Relaxed structures from a DFT study of interstitial Na in NbO2 (I41/a)

They can include metastable forms and reference structures, such as a clean host or a free molecule. Learned potentials proposed many of the starting structures, and made any amorphous part.

A periodic cell (NaNb32O64, charge +1), relaxed in r2SCAN with forces of up to 0.12 eV/Å left:
97
Lattice="-6.8629 -6.8629 -2.9952 -6.8629 6.8629 -2.9952 0 0 -11.981" pbc="T T T"
O -11.854 0.38 -16.535
O -10.672 -1.639 -15.014
O -10.098 1.749 -14.972
O -7.254 -4.987 -14.935
O -6.959 1.676 -14.921
Nb -8.713 -1.626 -14.814
Nb -5.19 -1.707 -13.654
Nb -8.516 1.859 -13.65
Nb -5.088 4.877 -13.615
O -8.704 -3.231 -13.517
O -5.14 0.239 -13.458
O -12.009 0.338 -13.463
O -5.111 3.007 -13.512
O -8.605 -0.144 -13.384
O -8.529 3.8 -13.41
O -5.236 -3.686 -13.249
O -3.153 1.702 -12.242
O -7.285 -5.263 -12.102
Nb -1.932 -1.853 -12.121
Nb -8.451 -1.708 -12.13
O -9.9 1.75 -12.053
O -6.52 5.344 -12.126
Nb -5.306 -5.231 -12.003
O -3.819 -1.834 -11.975
O -10.515 -1.732 -11.99
O -6.546 -1.751 -11.936
O -7.173 1.685 -11.948
Nb -5.158 1.628 -11.824
Nb -11.811 1.674 -11.782
Nb -8.484 5.173 -11.806
Na -0.057 0.02 -11.07
O -5.218 3.285 -10.635
O -5.173 -3.853 -10.482
O -8.584 -3.067 -10.514
O -8.628 -0.359 -10.468
O -2 -0.312 -10.527
O -11.998 0.111 -10.461
O -5.172 0.076 -10.515
Nb -2.187 1.667 -10.481
O -8.573 3.61 -10.522
Nb -8.596 1.578 -10.39
Nb -5.206 5.206 -10.352
Nb -8.512 -4.988 -10.277
Nb -5.181 -1.889 -10.288
Nb -12.002 1.651 -9.167
Nb -5.035 1.703 -9.212
O -6.975 -5.169 -8.989
O -6.715 -1.782 -8.993
O -3.631 -1.779 -9.003
O -10.659 -1.741 -9.03
O -7.042 1.724 -9.038
O -6.719 5.157 -8.913
Nb -8.721 -1.743 -8.797
O -10.073 1.695 -8.835
O -3.109 1.759 -8.764
Nb -5.162 4.946 -7.673
Nb -5.164 -1.594 -7.591
Nb -8.49 1.893 -7.642
O -8.576 -0.149 -7.471
O -1.743 -0.146 -7.521
O -5.136 0.326 -7.507
O -5.172 3.035 -7.478
O -8.536 3.814 -7.462
O -5.161 -3.649 -7.431
O -8.565 -3.281 -7.373
Nb -11.957 -1.591 -7.363
O -12.043 0.373 -7.293
Nb -1.86 -1.692 -6.164
Nb -8.447 -1.679 -6.149
O -7.165 -5.243 -5.991
O -7.169 1.681 -6.026
O -3.208 1.722 -6.033
O -9.923 1.859 -5.989
O -6.45 5.147 -5.957
O -3.783 -1.79 -5.95
O -10.435 -1.726 -5.876
O -6.504 -1.725 -5.937
Nb -5.243 1.699 -5.827
Nb -8.429 5.201 -5.841
Nb -1.682 1.59 -4.658
O -5.242 -3.831 -4.609
O -5.072 0.12 -4.569
O -8.485 3.608 -4.637
Nb -8.421 -4.961 -4.498
O -8.596 -3.061 -4.462
O -8.588 -0.294 -4.536
O -1.719 -0.348 -4.472
O -5.033 3.214 -4.413
Nb -5.144 -1.876 -4.285
Nb -8.518 1.624 -4.295
Nb -4.966 1.598 -3.165
O -6.745 -1.699 -3.076
O -3.56 -1.723 -2.973
O -3.01 1.624 -2.961
O -6.646 5.016 -2.978
Nb -4.923 -4.892 -2.921
O -1.596 -0.246 -1.358

A periodic cell (NaNb32O64, charge +1), relaxed in HSE06 with forces of up to 0.12 eV/Å left:
97
Lattice="-6.8629 -6.8629 -2.9952 -6.8629 6.8629 -2.9952 0 0 -11.981" pbc="T T T"
O -12.001 0.142 -16.473
O -7.053 -5.128 -15.011
O -10.592 -1.723 -14.994
O -10.105 1.71 -14.967
O -7.038 1.742 -14.955
Nb -8.684 -1.675 -14.779
Nb -8.568 1.906 -13.675
Nb -5.131 4.946 -13.654
Nb -5.126 -1.6 -13.624
O -5.152 0.302 -13.511
O -5.113 3.05 -13.482
O -8.547 3.827 -13.492
O -5.188 -3.658 -13.435
O -8.551 -3.204 -13.376
O -8.582 -0.116 -13.442
O -12.026 0.315 -13.386
Nb -11.904 -1.647 -13.328
Nb -5.308 -5.211 -12.183
Nb -1.846 -1.682 -12.173
Nb -8.405 -1.604 -12.115
O -3.742 -1.736 -11.985
Na -13.714 0.005 -11.981
O -7.182 1.732 -12.023
O -3.223 1.69 -12.009
O -9.979 1.848 -11.984
O -6.465 5.145 -11.973
Nb -8.407 5.306 -11.955
O -7.234 -5.219 -11.921
O -10.432 -1.719 -11.885
O -6.515 -1.709 -11.943
Nb -5.301 1.677 -11.823
O -5.139 -3.806 -10.666
Nb -1.715 1.698 -10.659
O -8.533 3.728 -10.733
O -12.083 0.462 -10.56
O -8.629 -3.037 -10.469
O -1.647 -0.307 -10.505
O -8.562 -0.231 -10.463
O -5.106 0.145 -10.516
O -5.036 3.194 -10.508
Nb -8.627 -4.875 -10.351
Nb -5.121 -1.87 -10.269
Nb -8.564 1.738 -10.281
Nb -5.025 1.631 -9.175
O -7.104 -4.853 -8.985
Nb -4.954 -4.742 -8.955
O -10.648 -1.652 -9.004
O -6.721 -1.742 -9.045
O -3.532 -1.656 -8.991
Nb -12.164 1.559 -9.009
O -10.173 1.663 -8.983
O -3.059 1.659 -8.971
Nb -8.753 4.756 -9.022
O -6.602 4.861 -8.989
O -6.987 1.749 -8.93
Nb -8.681 -1.624 -8.8
Nb -5.143 -1.734 -7.694
Nb -8.585 1.878 -7.705
Nb -5.079 4.879 -7.623
O -8.671 -3.188 -7.467
O -8.6 -0.138 -7.456
O -5.145 0.238 -7.513
O -12.059 0.312 -7.469
O -5.078 3.042 -7.505
O -1.621 -0.45 -7.412
Nb -11.991 -1.696 -7.316
O -8.567 3.812 -7.31
O -5.171 -3.725 -7.242
Nb -8.406 -1.67 -6.151
O -3.275 1.725 -6.09
O -6.472 5.226 -6.054
O -7.241 -5.138 -6.002
O -3.728 -1.84 -5.99
O -10.484 -1.684 -5.966
O -6.525 -1.727 -5.952
O -9.964 1.743 -5.99
O -7.191 1.716 -6.031
Nb -5.301 1.608 -5.861
Nb -11.86 1.689 -5.802
Nb -8.398 5.216 -5.792
O -1.68 -0.309 -4.588
Nb -1.802 1.654 -4.646
O -5.155 3.209 -4.6
O -5.159 -3.822 -4.484
O -8.593 -3.045 -4.494
O -8.555 -0.296 -4.464
O -5.124 0.12 -4.534
O -8.518 3.663 -4.539
Nb -8.581 1.606 -4.35
Nb -8.576 -4.941 -4.32
Nb -5.138 -1.9 -4.299
Nb -5.023 1.68 -3.196
O -6.669 -1.737 -3.019
O -3.602 -1.704 -3.008
O -3.115 1.728 -2.98
O -6.653 5.134 -2.964
O -1.704 -0.136 -1.503

A periodic cell (NaNb32O64, net moment 1 μB), relaxed in HSE06 with forces of up to 0.13 eV/Å left:
97
Lattice="-6.8629 -6.8629 -2.9952 -6.8629 6.8629 -2.9952 0 0 -11.981" pbc="T T T"
O -12.015 0.127 -16.462
O -7.062 -5.152 -14.989
O -10.599 -1.731 -15.006
O -10.109 1.716 -14.97
O -7.049 1.774 -14.972
Nb -8.655 -1.673 -14.783
Nb -5.122 -1.623 -13.657
Nb -8.57 1.9 -13.676
Nb -5.12 4.949 -13.655
O -5.216 -3.686 -13.469
O -5.17 0.339 -13.544
O -5.118 3.048 -13.459
O -8.55 3.826 -13.483
O -8.567 -3.209 -13.363
O -8.581 -0.11 -13.434
O -12.016 0.317 -13.375
Nb -11.884 -1.649 -13.342
Nb -5.306 -5.217 -12.183
Nb -1.847 -1.687 -12.173
Nb -8.405 -1.606 -12.114
O -3.735 -1.734 -11.989
Na -13.704 0.005 -11.984
O -7.184 1.735 -12.014
O -3.222 1.683 -12.004
O -9.978 1.855 -11.982
O -6.46 5.14 -11.962
Nb -8.403 5.304 -11.963
O -7.236 -5.222 -11.918
O -10.427 -1.703 -11.868
O -6.52 -1.704 -11.943
Nb -5.305 1.663 -11.834
O -5.141 -3.812 -10.668
Nb -1.718 1.709 -10.652
O -8.534 3.727 -10.731
O -8.63 -3.042 -10.467
O -1.654 -0.313 -10.499
O -8.556 -0.227 -10.462
O -5.102 0.135 -10.521
O -12.085 0.481 -10.547
O -5.027 3.186 -10.502
Nb -8.627 -4.883 -10.35
Nb -5.121 -1.877 -10.273
Nb -8.565 1.741 -10.278
Nb -5.024 1.625 -9.183
O -7.103 -4.853 -8.989
O -6.719 -1.742 -9.046
O -3.531 -1.657 -8.985
O -10.645 -1.647 -9.008
O -3.063 1.647 -8.96
O -10.173 1.669 -8.988
Nb -8.749 4.76 -9.022
O -6.59 4.864 -8.997
Nb -4.953 -4.741 -8.944
O -6.984 1.745 -8.934
Nb -8.682 -1.622 -8.801
Nb -5.143 -1.732 -7.696
Nb -8.579 1.879 -7.71
Nb -5.083 4.885 -7.621
O -8.678 -3.188 -7.487
O -8.599 -0.135 -7.46
O -5.148 0.234 -7.505
O -12.06 0.306 -7.471
O -5.072 3.044 -7.514
O -1.617 -0.448 -7.415
Nb -12.002 -1.707 -7.32
O -8.54 3.812 -7.316
O -5.169 -3.713 -7.235
Nb -8.404 -1.672 -6.156
O -3.277 1.713 -6.091
O -6.471 5.226 -6.062
Nb -5.304 -5.275 -5.981
O -7.251 -5.134 -6.014
O -3.723 -1.848 -5.981
O -10.483 -1.688 -5.974
O -6.532 -1.73 -5.954
O -9.955 1.743 -5.997
O -7.188 1.714 -6.032
Nb -5.297 1.613 -5.854
Nb -11.848 1.666 -5.805
Nb -8.419 5.218 -5.788
O -1.676 -0.307 -4.609
Nb -1.8 1.651 -4.64
O -5.155 3.22 -4.623
O -5.183 -3.863 -4.457
O -8.598 -3.052 -4.509
O -8.565 -0.293 -4.483
O -5.149 0.158 -4.482
O -8.513 3.661 -4.543
Nb -8.581 1.608 -4.355
Nb -8.573 -4.942 -4.309
Nb -5.134 -1.869 -4.275
Nb -5.015 1.706 -3.169
O -6.714 -1.744 -3.032
O -3.56 -1.704 -3.025
O -3.102 1.74 -2.981
O -6.655 5.128 -2.957
O -1.69 -0.133 -1.495

A periodic cell (NaNb32O64, charge +1), relaxed in DD-RSH-CAM with forces of up to 0.15 eV/Å left:
97
Lattice="-6.8629 -6.8629 -2.9952 -6.8629 6.8629 -2.9952 0 0 -11.981" pbc="T T T"
O -12.003 0.152 -16.472
O -7.056 -5.131 -15.014
O -10.592 -1.72 -14.999
O -10.096 1.712 -14.967
O -7.039 1.738 -14.956
Nb -8.684 -1.676 -14.785
Nb -8.563 1.896 -13.676
Nb -5.133 4.953 -13.654
Nb -5.129 -1.598 -13.618
O -5.148 0.298 -13.51
O -5.113 3.058 -13.486
O -8.543 3.818 -13.493
O -5.189 -3.66 -13.431
O -8.552 -3.201 -13.383
O -8.582 -0.118 -13.441
O -12.026 0.307 -13.38
Nb -11.897 -1.647 -13.332
Nb -5.303 -5.205 -12.182
Nb -1.844 -1.688 -12.172
Nb -8.416 -1.605 -12.12
O -3.737 -1.737 -11.987
Na -13.714 0.004 -11.981
O -7.172 1.732 -12.022
O -3.215 1.691 -12.009
O -9.986 1.856 -11.987
O -6.465 5.144 -11.975
Nb -8.409 5.295 -11.965
O -7.23 -5.216 -11.919
O -10.436 -1.719 -11.864
O -6.527 -1.705 -11.943
Nb -5.296 1.681 -11.824
O -5.144 -3.806 -10.66
Nb -1.713 1.698 -10.655
O -8.534 3.73 -10.721
O -12.092 0.498 -10.552
O -8.627 -3.034 -10.469
O -1.648 -0.308 -10.499
O -8.563 -0.23 -10.461
O -5.1 0.152 -10.516
O -5.035 3.191 -10.504
Nb -8.627 -4.86 -10.358
Nb -5.126 -1.863 -10.273
Nb -8.564 1.732 -10.281
Nb -5.03 1.631 -9.175
O -7.119 -4.864 -8.994
Nb -4.954 -4.735 -8.953
O -10.649 -1.659 -9.003
O -6.719 -1.738 -9.046
O -3.536 -1.661 -8.994
O -10.168 1.668 -8.98
O -3.057 1.665 -8.972
Nb -8.753 4.749 -9.022
O -6.586 4.872 -8.98
O -6.989 1.745 -8.929
Nb -8.676 -1.624 -8.8
Nb -5.143 -1.727 -7.695
Nb -8.581 1.87 -7.7
Nb -5.079 4.864 -7.617
O -8.672 -3.184 -7.471
O -8.605 -0.145 -7.457
O -5.144 0.237 -7.515
O -12.058 0.313 -7.475
O -5.08 3.039 -7.506
O -1.612 -0.486 -7.419
O -5.169 -3.726 -7.254
Nb -11.993 -1.695 -7.319
O -8.562 3.813 -7.316
Nb -8.411 -1.675 -6.151
O -3.27 1.725 -6.11
O -6.476 5.222 -6.055
Nb -5.298 -5.292 -6.005
O -7.241 -5.138 -6
O -3.721 -1.847 -5.988
O -10.492 -1.685 -5.965
O -6.534 -1.727 -5.954
O -9.97 1.744 -5.987
O -7.179 1.712 -6.031
Nb -5.29 1.609 -5.855
Nb -11.863 1.695 -5.802
Nb -8.403 5.21 -5.793
O -1.68 -0.301 -4.595
Nb -1.809 1.654 -4.643
O -5.154 3.206 -4.592
O -5.163 -3.812 -4.483
O -8.593 -3.053 -4.489
O -8.558 -0.293 -4.465
O -5.125 0.123 -4.534
O -8.517 3.666 -4.543
Nb -8.577 1.604 -4.356
Nb -8.574 -4.947 -4.32
Nb -5.143 -1.889 -4.298
Nb -5.022 1.681 -3.19
O -6.667 -1.733 -3.019
O -3.61 -1.706 -3.007
O -3.114 1.726 -2.976
O -6.65 5.138 -2.96
O -1.703 -0.146 -1.504

A periodic cell (NaNb32O64, net moment 1 μB), relaxed in DD-RSH-CAM with forces of up to 0.16 eV/Å left:
97
Lattice="-6.8629 -6.8629 -2.9952 -6.8629 6.8629 -2.9952 0 0 -11.981" pbc="T T T"
O -12.015 0.135 -16.462
O -7.067 -5.153 -14.993
O -10.599 -1.731 -15.008
O -10.102 1.716 -14.969
O -7.053 1.771 -14.97
Nb -8.652 -1.675 -14.791
Nb -8.569 1.889 -13.675
Nb -5.122 4.954 -13.654
Nb -5.122 -1.621 -13.649
O -5.217 -3.69 -13.466
O -5.169 0.336 -13.543
O -5.118 3.054 -13.463
O -8.546 3.818 -13.483
O -8.565 -3.205 -13.366
O -8.58 -0.115 -13.433
O -12.02 0.303 -13.373
Nb -11.879 -1.651 -13.344
Nb -5.302 -5.216 -12.18
Nb -1.844 -1.692 -12.17
Nb -8.414 -1.606 -12.117
O -3.728 -1.733 -11.992
Na -13.705 0.005 -11.985
O -7.178 1.733 -12.009
O -3.217 1.684 -12.005
O -9.985 1.859 -11.981
O -6.459 5.138 -11.967
Nb -8.404 5.296 -11.976
O -7.232 -5.218 -11.918
O -10.434 -1.705 -11.857
O -6.532 -1.7 -11.941
Nb -5.304 1.669 -11.833
O -5.142 -3.811 -10.662
Nb -1.718 1.715 -10.651
O -8.537 3.73 -10.718
O -8.629 -3.038 -10.468
O -1.653 -0.312 -10.494
O -8.559 -0.229 -10.457
O -5.099 0.143 -10.52
O -12.095 0.515 -10.541
O -5.032 3.185 -10.503
Nb -8.627 -4.869 -10.359
Nb -5.123 -1.869 -10.274
Nb -8.566 1.733 -10.273
Nb -5.029 1.626 -9.184
O -7.115 -4.864 -9
O -10.643 -1.656 -9.006
O -6.717 -1.74 -9.048
O -3.533 -1.66 -8.988
O -10.172 1.672 -8.983
O -3.065 1.657 -8.963
Nb -8.748 4.751 -9.024
O -6.578 4.875 -8.986
Nb -4.954 -4.734 -8.945
O -6.986 1.744 -8.932
Nb -8.676 -1.622 -8.8
Nb -5.141 -1.725 -7.7
Nb -8.577 1.872 -7.708
Nb -5.083 4.87 -7.612
O -8.672 -3.186 -7.485
O -8.602 -0.143 -7.462
O -5.145 0.236 -7.509
O -12.06 0.305 -7.477
O -5.073 3.04 -7.513
O -1.607 -0.484 -7.425
Nb -12.001 -1.711 -7.323
O -8.541 3.813 -7.321
O -5.166 -3.715 -7.249
Nb -8.406 -1.675 -6.156
O -3.271 1.715 -6.103
O -6.475 5.221 -6.062
Nb -5.304 -5.269 -5.973
O -7.25 -5.132 -6.009
O -3.716 -1.852 -5.983
O -10.488 -1.689 -5.972
O -6.539 -1.728 -5.959
O -9.961 1.741 -5.993
O -7.179 1.711 -6.032
Nb -5.29 1.614 -5.85
Nb -11.85 1.67 -5.807
Nb -8.424 5.217 -5.791
O -1.673 -0.295 -4.61
Nb -1.805 1.653 -4.639
O -5.156 3.216 -4.615
O -5.184 -3.854 -4.458
O -8.597 -3.058 -4.506
O -8.564 -0.29 -4.482
O -5.148 0.164 -4.481
O -8.511 3.666 -4.547
Nb -8.583 1.61 -4.358
Nb -8.573 -4.947 -4.31
Nb -5.134 -1.862 -4.278
Nb -5.017 1.707 -3.162
O -6.71 -1.741 -3.032
O -3.568 -1.703 -3.023
O -3.104 1.741 -2.98
O -6.648 5.131 -2.956
O -1.69 -0.142 -1.496
